Simulation summary

Formula; Symmetry; Method; Bulk modulus [GPa]; experimental value
CeRhIn5; P4/mmm; DFT (LDA); 89; bulk modulus 78.4 GPa (tetragonal HoCoGa5 type, powder, 295 K, high-pressure x-ray diffraction)
B2 CoAl; -; HSE06+D3; 138; bulk modulus 162 GPa (CsCl type)
rock salt SnTe; Fm-3m, No. 225; DFT-r2SCAN; 44; bulk modulus 43.3 GPa (cubic, single crystal, 250 K, from single-crystal elastic constants)
cubic CeO2; -; rVV10; 173; bulk modulus 220 GPa (powder, high-pressure synchrotron X-ray diffraction)
PbBrF; P4/nmm, No. 129; BEEF-vdW, Reuss's bound, as under hydrostatic pressure; 11; -
2H-SnS2; P-3m1; PBEsol, Reuss's bound, as under hydrostatic pressure; 11; bulk modulus 29 GPa (berndtite, single crystal, linear P-V fit to 5 GPa, static compression)
beta-GaS; P63/mmc; optB86b-vdW, Reuss's bound, as under hydrostatic pressure; 29; bulk modulus 37 GPa
antifluorite Be2C; -; r2SCAN+rVV10; 208; -
phenacite (Be2SiO4); -; rVV10; 177; bulk modulus 201 GPa (phenakite, high-pressure diffraction)
chalcopyrite-type ZnGeP2; -; r2SCAN+rVV10, under hydrostatic pressure; 87; bulk modulus 79 GPa (energy-dispersive x-ray diffraction in a diamond anvil cell)
palmierite-type Sr3(PO4)2; -; BLYP; 75; bulk modulus 89.5 GPa (powder, room-temperature synchrotron XRD in multianvil press to 20 GPa)
spinel ZnGa2O4; Fd-3m, No. 227; DFT-r2SCAN; 198; bulk modulus 233 GPa (spinel)
cubic BaZrO3; -; LAK; 159; -
Zr2InC MAX phase; -; vdW-DF3-opt2; 125; bulk modulus 127 GPa (211 MAX phase, hexagonal, powder, high-pressure XRD in DAC)
cyanospinel K2Cd(CN)4; -; HSEsol; 16; -
NaNO2; Imm2; optB86b-vdW, Reuss's bound, as under hydrostatic pressure; 27; bulk modulus 21.9 GPa (single crystal, X-ray diffraction in a diamond anvil cell)
hcp Re; P63/mmc; r2SCANh; 401; bulk modulus 372 GPa (hcp)
half-Heusler GdPdBi; -; LAK; 70; -
L12 Zr3Al; -; revTPSS; 107; -
NaMnF3; Pnma; AM05; 60; -
spinel CdCr2Se4; -; LAK; 68; bulk modulus 81 GPa (powder, 300 K, synchrotron XRD in helium)
half-Heusler ZrNiSn; -; optB88-vdW; 124; -
barium zinc fluoride BaZnF4; Cmc21, No. 36; HSEsol, Reuss's bound, as under hydrostatic pressure; 60; -
CuMnO2; C2/m; optB88-vdW; 120; bulk modulus 116 GPa (monoclinic distorted delafossite, powder, synchrotron XRD in diamond anvil cell)